TiTaVO₇ (P2₁3) was studied in r²SCAN, where its bulk modulus K equals 59 GPa.
Ti₂TaN₃ (P3̄m1) was studied in r²SCAN, where its magnetic moment equals 0.00 μB/atom.
Within r2SCAN+rVV10, Ca₅N₃ (C2/c) is found to have a formation enthalpy of -0.89 eV per atom.
Within PBEsol ΔSCF, scaled to measurement, SrCaSiO4 (Pnma) is found to have an estimated lowest 4f→5d absorption energy of Ce³⁺ of 3.26 eV.
Within r2SCAN+U, Tl₂W₃O₁₂ (Pbcn) is found to have a formation enthalpy of -1.74 eV per atom.
ordered WSe₀.₅S₁.₅ (Pnma) was studied in r²SCAN, where its bulk modulus K equals 41 GPa.
RbCaAgSnO₄ (P2₁/m) was studied in r²SCAN, where its volume equals 15.6 A^3/atom.
Within r2SCAN+rVV10, Ba2CuP (P63/mmc) is found to have a formation enthalpy of -0.68 eV per atom.
La3NdNi4 (P3m1) was studied in r²SCAN (remark: 4f moments left out), where its magnetic moment equals 0.01 μB/atom.
Within r²SCAN, the (0 0 1) surface of RuRhIr₂Pt₂ (P2/m) (remark: on (001), next to Pt) is found to have a DFT-r2SCAN reaction barrier for H₂O dissociation starting from the free molecule and clean surface of 0.94 eV, a r2SCAN activation energy for dissociation of adsorbed H₂O of 1.21 eV, an energy of the H₂O dissociation transition state with the r2SCAN functional of 0.94 eV and a r2SCAN dissociative adsorption energy of H₂O (adjacent fragments) of 0.76 eV.
Ba₃Sr₄Ge₁₃ (P2₁/m) was studied in r²SCAN, where its bulk modulus K equals 45 GPa.
TiNbN₂ (P6₃/mmc) was studied in r²SCAN, where its volume equals 10.1 A^3/atom.
Zr4Nb4Si8Sb4Se3S (P4mm) was studied in r²SCAN, where its bulk modulus K equals 93 GPa.
Ga5As3S3 (Pna21) was studied in r2SCAN+rVV10, where its volume equals 22.5 A^3/atom.
Li₂HgZnGa₂S₆ (C2) was studied in HSE, where its volume equals 20.9 A^3/atom.
RbHf₇N₈ (P6̄m2) was studied in r²SCAN, where its mass per unit volume equals 11.90 g/cm^3, its ΔE vs. competing phases equals 36 meV per atom and its total density of states (TDOS) at EF equals 0.20 per eV per atom.
Within r²SCAN, VCoPt2 (I4/mmm) is found to have a formation enthalpy of -0.45 eV per atom.
Within HSE, AgAl2PS6 (Fdd2) is found to have a magnetic moment of 0.00 μB/atom.
GaB₄As₅ (C2) was studied in r2SCAN+rVV10, where its modulus of elasticity in shear equals 107 GPa and its modulus of elasticity equals 249 GPa.
phenakite (beryllium orthosilicate) was studied in HSE, where its magnetic moment equals 0.00 μB/atom.
Zr₄C₃As (P6₃/mmc) was studied in GGA-PBEsol, where its theoretical bandgap equals 0.00 eV.
TiNbMn₂Si₂ (Pmn2₁) was studied in r²SCAN, where its modulus of elasticity in shear equals 98 GPa and its modulus of elasticity equals 240 GPa.
The (0 2 1) surface of YGe₃ (Cmcm) was studied in DFT-LDA, where its vacuum work function equals 4.66 eV.
Within r2SCAN+rVV10, Cs₈PdI₆ (Fm3̄m) is found to have a volume of 59.7 A^3/atom.
Within PET-OMat corrected by r2SCAN+U, by classical dynamics, infinite-layer barium cuprate (element: O, temperature: 1200, vacancies: 2) (remark: from a line fitted to a curved Arrhenius plot) is found to have an Arrhenius activation energy of oxygen diffusivity with 2% of oxygen sites unoccupied from MD simulations using a DFT-corrected machine-learning potential of 0.78 eV.
mullite-type Bi₂Fe₄O₉ was studied in r2SCAN+U, where its formation energy of a surface O vacancy equals 2.36 eV.
Within HSE, RbZn₃RhSe₅ (R3m) is found to have a formation enthalpy of -0.87 eV per atom.
Within r²SCAN, the (1 1 4) surface of Ta₃W (Immm) is found to have a vacuum work function of 4.18 eV.
Within r2SCAN+rVV10, La₄Sb₃F₃ (R3̄m) is found to have a formation enthalpy of -2.64 eV per atom.
Within r²SCAN, the (1 1 0) surface of zinc-blende cobalt mononitride is found to have a vacuum work function of 5.07 eV.
Within a calculation of effective masses (r2SCAN on HSE06's structure, without spin-orbit coupling), InGa3N4 (P-43m) is found to have an energy separation between the CBM and the opposite-spin conduction band edge of 0.00 eV, a splitting between the lowest and next conduction bands at the conduction band minimum of 2.34 eV, a smallest energy separation to the next band among states near the valence band maximum of 0.00 eV, a hole effective mass in the lightest direction of 1.12 m₀, a highest hole effective mass in any crystal direction of 1.12 m₀ and an absolute VBM offset between spin channels of 0.00 eV.
The (1 5 0) surface of PaNi (Cmcm) (no spin) was studied in r²SCAN, where its vacuum work function equals 3.16 eV.